Al₃B₂P₅(100) surface (Imm2), t_film = 3.6 Å / HSE06@PBE / electron affinity χ 3.92 eV
InS, sheet / r²SCAN+D3(BJ) / electron affinity χ 4.52 eV
bismuth antimonide (BiSb) (R3m), (11-20) surface plane, t_film = 8.8 Å / DFT-PBEsol / electron affinity χ 4.04 eV
Hf₂Se₃S, two-dimensional (2D) nanosheet / DFT-PBEsol / electron affinity χ 5.13 eV
hafnium zirconate (HfZrO₄) (P2₁), (100) surface plane, t_film = 15.1 Å / HSE06@PBE / electron affinity χ 3.02 eV
GaAlO₃(11-20) surface (R3c), t_film = 9.8 Å / HSE06@PBE / electron affinity χ 4.40 eV
ilmenite CdSnO3 (R-3), (0001) surface, 15.0 Å film / DFT-PBE / electron affinity χ 4.84 eV
2H-WSSe, two-dimensional (2D) nanosheet, thickness of 2 layers / DFT-HSE06 (remark: doubtful) / electron affinity χ 3.27 eV
PbSnTe₂(11-20) surface (R-3m), t_film = 9.2 Å / DFT-HSE06 / electron affinity χ 3.76 eV
LiBeP (P4/nmm), (100) surface, 9.0 Å film / DFT-r2SCAN / electron affinity χ 2.95 eV
NaBaP (P-62m), (10-10) surface, 6.8 Å film / DFT-PBEsol / electron affinity χ 2.09 eV
ilmenite-type lithium metaniobate(0001) surface, t_film = 9.4 Å / DFT-PBEsol / electron affinity χ 2.73 eV [experimental value: LiNbO3 (R3c): electron affinity = 1.5 eV]
AlGaN₂(11-20) surface (P3m1), t_film = 6.3 Å / DFT-PBE / electron affinity χ 3.53 eV
PbCdTe₂(11-20) surface (R-3m), t_film = 4.4 Å / DFT-PBEsol / electron affinity χ 3.93 eV
Ag2PAs2Br (Pmn21), (100) surface, 7.4 Å film / DFT-PBE (remark: doubtful: the cells may differ in a second way, such as a distortion that only some of them made, so their differences needn't come from the stated change) / electron affinity χ 4.15 eV
monoclinic gallium sesquioxide(100) surface, t_film = 6.1 Å / DFT-r2SCAN / electron affinity χ 4.79 eV [experimental value: electron affinity = 4 eV (single crystal, (100) face, photoemission spectroscopy)]
Hg₂MgSTe₂(100) surface (Imm2), t_film = 8.9 Å / DFT-PBE / electron affinity χ 4.57 eV
w-BN (P63mc), (11-20) surface, 7.6 Å film / HSE06@PBE / electron affinity χ 2.07 eV [experimental value: BN (cubic, F-43m): electron affinity = -0.3 eV]
InGaS2 (Pmn21), (100) surface, 5.7 Å film / DFT-r2SCAN / electron affinity χ 4.15 eV
SnGeS2 (Cm), (010) surface, 7.7 Å film / WC / electron affinity χ 3.75 eV
InAlPSb(11-20) surface (R3m), t_film = 6.4 Å / HSE06@PBE / electron affinity χ 4.44 eV
MnBi2Se2Te2 (R-3m), sheet, 2 layers / PBE+D3(BJ) / electron affinity χ 3.89 eV
SnGe₂Se₃(010) surface (Cm), t_film = 8.0 Å / DFT-PBEsol / electron affinity χ 4.04 eV
In2GaSb3 (Imm2), (010) surface, 20.7 Å film / PW91 / electron affinity χ 4.24 eV